a HgZn3Se4(11-20) slab (#156) (d_slab = 4.1 Å) was studied in DFT-PBEsol, where its ionization potential equals 5.89 eV.
Within r2SCAN+rVV10, CaPdNiAl5 (Imm2) is found to have a density of states within about 0.4 eV of the Fermi level of 0.328 states/eV per atom.
A 2D form of BiSF (#156) (2L) was studied in rev-vdW-DF2 (remark: doubtful), where its ionization potential equals 7.17 eV.
Within PET-OMAD-S+D3(BJ) (machine-learned potential), Sn2SSe3 (P2/m) (remark: doubtful: it relaxed to a cell whose proportions differ from the given one's by over 8%) is found to have a bulk modulus of 44 GPa.
a Hf2FeCu(110) slab (#123) (d_slab = 6.6 Å) was studied in DFT-r2SCAN (remark: doubtful), where its surface energy equals 1.99 J/m².
Cu2Sb-type MnAlGe was studied in mBEEF, where its density of states within about 0.4 eV of the Fermi level equals 0.331 states/eV per atom, its spin polarisation near the Fermi level equals 30.92 % and its largest spin moment on one atom equals 2.510 μB. When it is measured, the ordered moment is 1.4 μB (powder, for Mn, neutron diffraction).
Within rVV10, the Sb_Se defect (site 6 of 6) in Ga3AlSe3S (#156) (substituted fraction x = 1/18) is found to have a calculated widest gap near the Fermi level of 0.542 eV and a calculated gap between filled and empty levels of 0.000 eV.
LiSc2RuO6 (#14) was studied in DFT-r2SCAN (remark: not the ground state), where its lattice constant a equals 5.018 Å, its lattice constant b equals 5.321 Å and its lattice constant c equals 9.048 Å.
The neutral V_O defect (site 5 of 7) in MgCd2Zn4O7 (#8) (42-atom host supercell) was studied in DFT-HSE06, where its calculated widest gap near the Fermi level equals 1.583 eV and its calculated gap between filled and empty levels equals 1.583 eV.
a MgZrIrAl(110) slab (#216) (d_slab = 4.5 Å) was studied in DFT-PBEsol, where its surface energy equals 1.52 J/m².
Within DFT-HSE06, the (100) surface of LaNiCuSi2 (P4/nmm) (4.1 Å film) is found to have a calculated band gap of 0.00 eV.
a NiZn2Al6(10-10) slab (#189) (d_slab = 11.9 Å) was studied in r2SCAN+rVV10, where its surface energy equals 1.13 J/m².